Simulation summary

| Crystal | Symmetry | System | experiment | Theory | V/N [Å3/atom] |
|---|---|---|---|---|---|
| platinum | Fm-3m | - | volume = 15.09 Å³/atom (diffraction) | PBE | 15.6 |
| Cs6OCl4 | R-3c | -2% biaxial strain in the (0001) plane | unstrained Cs6OCl4 (R-3c): volume = 38.18 Å³/atom (diffraction) | MACE-MPA-0 (machine-learned potential) | 39.6 |
| GaAuNCl | R3m | - | - | r2SCAN | 15.5 |
| Pt4SiGe3 | Pm | +0.5% biaxial strain in the (100) plane | - | PBEsol | 15.9 |
| Nb2ZrHf2N5 | R-3m | -2% biaxial strain in the (0001) plane | - | MACE-MPA-0 (machine-learned potential) | 11.3 |
| SnNiC | F-43m | - | - | MACE-MPA-0 (machine-learned potential) | 14.2 |
| AlCuPd2 | P-6m2 | at 4 GPa | - | LDA | 13.1 |
| SnCaCs2Br6 | P4/mmm | - | - | SevenNet-l3i5 (machine-learned potential) | 39.9 |
| Ni6ZrGe3Si3 | P-6m2 | - | - | PBEsol | 12.6 |
| HfLi8O6 | R-3 | +3% biaxial strain in the (0001) plane | - | PBEsol | 9.1 |
| CdTe5 | Pmna | +0.5% uniaxial strain along [010] | - | PBE+D3(BJ) | 30.9 |
| 8H-zinc monosulfide | - | - | volume = 19.71 Å³/atom (8-layer polytype, diffraction) | LAK | 20.3 |
| Ta2ReMoP4 | Pmm2 | - | - | r2SCAN+rVV10 | 14.9 |
| ordered W0.5Mo0.5Te2 | P-6m2 | +1.5% biaxial strain in the (0001) plane | - | LDA | 24.7 |
| ReWS3Se | P3m1 | - | - | PBE+D3(BJ) | 17.6 |
| Rh4ScY3 | Im-3m | - | - | PBE | 19.4 |
| gamma-nickel | - | - | volume = 10.94 Å³/atom (diffraction) | r2SCAN+rVV10 | 10.4 |
| ordered Zr0.5Ti0.5O2 | P4/nbm | - | - | PBE | 10.8 |
| rock-salt BaO | Fm-3m | - | - | PET-MAD-S 1.6+D3(BJ) (machine-learned potential) | 21.0 |
| Ge3Si11 | R3m | - | - | SevenNet-l3i5 (machine-learned potential) | 21.1 |
| zinc-blende beryllium monoxide | - | +1.6% biaxial strain in the (111) plane | unstrained BeO (P63mc): volume = 6.90 Å³/atom (diffraction) | r2SCAN | 7.1 |
| Mg2PbN2 | P-3m1 | - | - | PBE+D3(BJ) | 14.4 |
| SnTi2Sr3O9 | P4/mmm | +3% biaxial strain in the (001) plane | - | PBE | 13.4 |
| MoTiW2Se8 | Pmm2 | - | - | rev-vdW-DF2 | 21.3 |